1. Ta$_{2}$Pt (space group P4/nmm, tetragonal): r2SCAN+SOC cell volume per atom 17.1 Å^3/atom
2. 1T-hafnium diselenide (space group P$\bar{3}$m1, trigonal): PET-OMat-S+D3(BJ) (machine-learned potential) cell volume per atom 24.3 Å^3/atom
3. zinc telluride (ZnTe) (space group P6$_{4}$22, hexagonal), under uniaxial strain of +2.25% in the [0001] direction: LAK cell volume per atom 27.8 Å^3/atom [measured: unstrained ZnTe (F-43m): volume = 28.08 Å³/atom (diffraction)]
4. CuAuZnGeTe$_{4}$ (space group I$\bar{4}$, tetragonal): PET-MAD-S 1.6 (machine-learned potential) cell volume per atom 28.6 Å^3/atom
5. chromium disilicide (CrSi$_{2}$) (space group I4/mmm, tetragonal): HSE06 hybrid DFT cell volume per atom 11.5 Å^3/atom [measured: CrSi2 (P6422): volume = 12.02 Å³/atom (diffraction)]
6. BaCdBiH (space group P3m1): HSE06 hybrid DFT cell volume per atom 27.3 Å^3/atom
7. Au$_{3}$Cu$_{5}$ (space group Cmmm, orthorhombic), -2.4% (001) biaxial strain: r2SCAN meta-GGA cell volume per atom 13.6 Å^3/atom
8. AgRuAu$_{2}$ (space group I$\bar{4}$m2, tetragonal): DFT-LDA cell volume per atom 15.8 Å^3/atom
9. WRu2Cu (space group Pmmm): r2SCAN meta-GGA cell volume per atom 13.7 Å^3/atom
10. Ag2GeTe2S (space group Cmc21), at 1 GPa: DFT (PBEsol) cell volume per atom 26.5 Å^3/atom
11. gallium monochloride (GaCl) (space group C2/m, monoclinic): DFT-LDA cell volume per atom 24.1 Å^3/atom
12. TiV$_{4}$W (space group F$\bar{4}$3m, cubic): MACE-MPA-0 (machine-learned potential) cell volume per atom 14.6 Å^3/atom